Within DFT-HSE06, Rb2SCl4 (space group I4/mmm) is found to have a computed least direct gap of 3.55 eV.
Within DFT-r2SCAN, orthorhombic MgGeO3 (space group C222_1, no. 20) is found to have a volume of 13.9 Å³ per atom. In experiments on MgGeO3 (C2/c), the volume is 10.88 Å³/atom (293 K, diffraction).
Within DFT-r2SCAN, trigonal Ir2Ba2S5 (space group P3, no. 143) is found to have a largest atomic moment of 0.12 μB, a magnetisation of 0.01 T, a size of the spin polarisation at Fermi level of 33 % and a lead of parallel spins over the best other order of 9 meV per magnetic atom.
Within DFT-r2SCAN, trigonal Cu2Ca2Te3 (space group P-3m1, no. 164) is found to have a formation energy of -1.10 eV per atom.
Within r2SCAN+rVV10, orthorhombic V3Sb2 (space group Pna2_1, no. 33) is found to have a volume of 18.2 Å³ per atom.
Sc2WO5 (space group C2/m) was studied in DFT-r2SCAN, where its volume equals 11.6 Å³ per atom.
rhombohedral SiO2 (space group R-3, no. 148) was studied in r2SCAN+rVV10, where its bulk modulus equals 11 GPa. In experiments on SiO2 (amorphous), the bulk modulus is 38 GPa (293 K).
Within DFT-r2SCAN, orthorhombic Ru3Mn (space group Pmmn, no. 59) is found to have a bulk modulus of 240 GPa.
Within DFT-r2SCAN, the (0 0 1) tetragonal Ni5SbSe2 surface (space group I4/mmm, no. 139) (no spin) is found to have a surface energy of 0.07 J/m².
rhombohedral ScY3P4 (space group R3m, no. 160) was studied in the RPA on formation and cohesion (on r2SCAN's orbitals), where its cohesive energy by the RPA equals 5.35 eV per atom and its formation energy by the RPA equals -1.58 eV per atom.
tetragonal FeCaC (space group P4_2/nnm, no. 134) was studied in DFT-r2SCAN, where its density equals 3.63 g/cm³, its energy above competing phases equals 326 meV/atom, its cohesive energy equals 4.62 eV/atom and its states at Fermi level equals 0.40 per eV per atom.
Within r2SCAN+U, calcite-type VBO3 (space group R-3c, no. 167) is found to have a formation energy of -2.64 eV per atom.
Within DFT-r2SCAN, bridgmanite (MgSiO3) is found to have a computed least direct gap of 6.98 eV. Measurements on MgSiO3 (enstatite, Pbca) find a band gap of 8.8 eV (300 K, normal-incidence specular reflectance).
Within r2SCAN+rVV10, orthorhombic Fe3S4 (space group Aem2, no. 39) is found to have a computed band gap of 0.00 eV.
Sr2YSnN3 (space group P21/m) was studied in DFT-r2SCAN, where its volume equals 19.0 Å³ per atom.
Within DFT-r2SCAN, cubic BiWNb6 (space group F4_132, no. 210) is found to have a shear modulus of 71 GPa and a Young's modulus of 189 GPa.